| Compound | Space group | System | Method | Result | measured |
|---|---|---|---|---|---|
| CeOs₄B₄ | P4₂/n | - | DFT (r2SCAN) | density 13.76 g cm⁻³; energy above the lowest-energy combination of other phases -53 meV per atom; cohesive energy E_c 7.27 eV/atom | - |
| RbCo₂F₆ | F4̄3m | transition: Curie | r2SCAN+U fit to orders, Monte Carlo | Curie point from a fit to magnetic orderings 278 K | - |
| MnBO₃ | R3̄ | - | r2SCAN+rVV10 | density 4.25 g cm⁻³; energy above the lowest-energy combination of other phases 10 meV per atom; cohesive energy E_c 6.02 eV/atom | - |
| VMn₃B₄ | Pm | - | DFT (r2SCAN) | density 6.25 g cm⁻³; energy above the lowest-energy combination of other phases 51 meV per atom; cohesive energy E_c 5.42 eV/atom; N(E_F) 0.48 per eV per atom | - |
| PClF2 | Pnma | - | r2SCAN+D4 | V/N 20.9 Å^3/atom | - |
| KAuO₂ | Cmce | - | DFT (r2SCAN) | magnetization M 0.00 Bohr magnetons per atom | - |
| RbScO₂ | P6₃/mmc | - | r2SCAN+rVV10 | density 4.67 g cm⁻³; energy above the lowest-energy combination of other phases -48 meV per atom; cohesive energy E_c 5.69 eV/atom | - |
| Ba₂CoWO₆ | Fm3̄m | - | hybrid DFT (HSE06) | computed smallest direct gap 3.72 eV; density 7.65 g cm⁻³ | - |
| KGe2V3O9 | Cmcm | - | r2SCAN+U | V/N 13.6 Å^3/atom | - |
| KLiSiF₆ | P6₃mc | - | r2SCAN0 | computed VBM–CBM gap 11.59 eV | - |
| Ba2PbTeO6 | R-3 | - | hybrid DFT (HSE06) | computed smallest direct gap 4.02 eV | - |
| CuI | C2/m | - | hybrid DFT (HSE06) | computed VBM–CBM gap 0.40 eV | CuI (sphalerite, F-43m): band gap 2.95 eV (298 K, direct) |
| MnFeCoSi | P4₂/mmc | - | DFT (r2SCAN) | magnetization M 1.00 Bohr magnetons per atom | MnFeCoSi (F-43m): saturation moment per atom 0.8825 μB (single crystal, 50 K, magnetometry) |
| Rb₂NaVO₄ | P2₁/m | - | DFT (r2SCAN) | formation energy from the elements -2.38 eV/atom | - |
| EuZn₂Al₂ | I4/mmm | - | DFT (r2SCAN) | formation energy from the elements -0.40 eV/atom | - |
| Mn₂AlSbO₆ | R3 | - | r2SCAN+U | computed smallest direct gap 2.40 eV | - |
| Mn₂Co₃Ge | P6₃/mmc | - | DFT (PBE) | magnetization M 0.00 Bohr magnetons per atom | - |
| BeB₂O₄ | Pna2₁ | - | hybrid DFT (HSE06) | computed smallest direct gap 10.49 eV; density 3.22 g cm⁻³; energy above the lowest-energy combination of other phases 10 meV per atom | - |
| Ni₃P₄ | P2₁/c | - | DFT (PBE) | density 5.16 g cm⁻³; energy above the lowest-energy combination of other phases 132 meV per atom; cohesive energy E_c 4.34 eV/atom; N(E_F) 0.48 per eV per atom | - |
| L10 MnIr | P4/mmm | - | DFT (PBE) | magnetization M 0.00 Bohr magnetons per atom | - |
| Ba2CdO2S | R3m | - | r2SCAN+rVV10 | valence-band-edge weight projected onto oxygen p orbitals 75 % | - |
| Tc₃Ge₃As₄ | Im3̄m | - | r2SCAN+rVV10 | density 8.11 g cm⁻³; cohesive energy E_c 4.62 eV/atom; N(E_F) 0.266 per eV per atom | - |
| Ba₂NCl | R3̄m | - | HSEsol | formation energy from the elements -1.48 eV/atom | - |
| BaFe₂Te₃ | Amm2 | - | r2SCAN+rVV10 | formation energy from the elements -0.74 eV/atom | - |
| NaCrF₄ | Fdd2 | - | r2SCAN+U | magnetization M 0.00 Bohr magnetons per atom | - |
| Cs3P7 | P41 | - | hybrid DFT (HSE06) | formation energy from the elements -0.50 eV/atom | - |
| Rb3Ac2Ta3O12 | R3m | - | DFT (r2SCAN) | magnetization M 0.00 Bohr magnetons per atom | - |
| LiBiS₂ | R3̄m | - | r2SCAN+rVV10 | density 5.49 g cm⁻³; energy above the lowest-energy combination of other phases -9 meV per atom; cohesive energy E_c 3.45 eV/atom | - |
| yavapaiite-type BaHf(PO₄)₂ | - | - | DFT (r2SCAN) | high-frequency dielectric constant ε_∞ (r2SCAN) 2.83 | - |
| MnTcBr₆ | P312 | - | r2SCAN+U | density 4.90 g cm⁻³ | - |
| RbIO₃ | R3m | - | DFT (PBE) | density 4.31 g cm⁻³; energy above the lowest-energy combination of other phases -133 meV per atom; cohesive energy E_c 3.21 eV/atom | density 4.471 g/cm³ (305 K) |
| NiMn2O6 | P-31m | - | DFT (PBE) | maximum on-site magnetic moment 2.34 μB; saturation magnetization 0.00 T; energy gain of the FM state over the most stable alternative spin configuration -50 meV per magnetic atom | - |